Calculated properties

* SrCr3O7 (Pmmn): DFT (r2SCAN) magnetic moment 0.55 μB/atom
* RuWO5 (I4mm), +2.25% [100]/[001] shear strain: DFT (r2SCAN) magnetic moment 0.22 μB/atom
* BaSrRu2O6 (Fm-3m), -1% equibiaxial strain in (111): DFT-PBEsol magnetic moment 0.30 μB/atom
* Fe4CoPd (Pm), on the lattice of Fe4CoNi: DFT (LDA) magnetic moment 1.92 μB/atom
* CdI2-type FeBr2 (P-3m1), on the lattice of CoBr2: DFT (LDA) magnetic moment 1.33 μB/atom [lab value: unstrained FeBr2 (P-3m1): saturation moment per atom 1.416 μB (in a saturating field, 4.2 K, magnetization above the metamagnetic transition at 3.15 T)]
* MnP-type iron monoarsenide, 20 GPa: DFT-PBE magnetic moment 0.00 μB/atom
* SrFe2P4O14 (P-1), magnetic moments reversed on every other (001) plane: PBEsol0 magnetic moment 0.00 μB/atom
* CoAgCu6 (P4/mmm), -1% equibiaxial strain in (001): DFT-PBEsol magnetic moment 0.14 μB/atom
* NbMnGe (P-62m): vdW-DF-cx magnetic moment 0.24 μB/atom
* Co3Ni3Cd2C2 (P4mm), under biaxial strain of +1.5% in the (110) plane, other dimensions fixed: DFT (LDA) magnetic moment 0.00 μB/atom
* CrVSe4 (Imma): DFT-PBE magnetic moment 0.54 μB/atom
* KTiSe2 (R3m), under biaxial strain of -4.5% in the (0001) plane, other dimensions fixed: DFT (r2SCAN) magnetic moment 0.22 μB/atom
* Cs4Fe2S5 (Cm): hybrid DFT (HSE06) (remark: not the ground state) magnetic moment 0.73 μB/atom
* Eu2RuIrGe2 (Pmc21): PBE+U magnetic moment 2.38 μB/atom
* Fe3Pd4Pt (I4/mmm): DFT (r2SCAN) magnetic moment 1.41 μB/atom
* L12 Ni3Fe (Pm-3m), in the Ni3Al lattice: revPBE magnetic moment 1.20 μB/atom [lab value: unstrained Ni3Fe (Cu3Au type, Pm-3m): saturation moment per atom 1.2 μB (0 K, ordered state)]
* Ta4Co6RhCu (Cm): DFT-PBE magnetic moment 0.18 μB/atom
* NiW3 (Fm-3m), in the TaW3 lattice: DFT-PBEsol magnetic moment 0.00 μB/atom
* Fe2Co2PtNi7 (Pmm2), under biaxial strain of +4.5% in the (001) plane, other dimensions fixed: DFT-PBE magnetic moment 1.16 μB/atom
* TiTaO4 (P-4m2), 4 GPa: DFT (r2SCAN) magnetic moment 0.16 μB/atom
* KMnH3 (Pm-3m), spins ferromagnetic: DFT-PBEsol magnetic moment 0.80 μB/atom
* 1T-chromium disulfide: SCAN magnetic moment 0.72 μB/atom
* LaMn2Si2 (I4/mmm): MS2 magnetic moment 0.80 μB/atom [lab value: net moment 0.688 μB/atom (give or take 0.08, the ferromagnetic component of a canted order, at 3 K, by neutron diffraction, on a powder)]
* CaScFe4 (F-43m): rev-vdW-DF2 magnetic moment 0.89 μB/atom
* Ni3O4 (I41/amd), in the Mn3O4 lattice: DFT-PBEsol (remark: doubtful: the cells may be in different spin or electronic states, so their differences needn't come from the stated change) magnetic moment 0.00 μB/atom
* CrGe2Se3 (Immm): DFT-PBEsol magnetic moment 0.67 μB/atom
* LiTiCo6C2 (P4/mmm): DFT (r2SCAN) magnetic moment 0.58 μB/atom
* CoCl2, sheet, +1.5% uniaxial strain along a shortest lattice vector, other dimensions held: DFT-PBEsol magnetic moment 1.00 μB/atom
* MnFePtCo (P4mm), +1.2% equibiaxial strain in (100): DFT-PBEsol (remark: doubtful) magnetic moment 0.00 μB/atom
* FePd (Pm-3m), at 4.5 GPa: DFT-PBEsol (remark: not the ground state) magnetic moment 1.68 μB/atom [lab value: FePd (disordered fcc, Fm-3m) at ambient pressure: saturation moment per atom 1.5 μB (298 K, atomically disordered)]
* La5CoGe3 (P63/mcm): DFT-PBE magnetic moment 0.00 μB/atom
* NiCoAl (F-43m): vdW-DF-C09 magnetic moment 0.35 μB/atom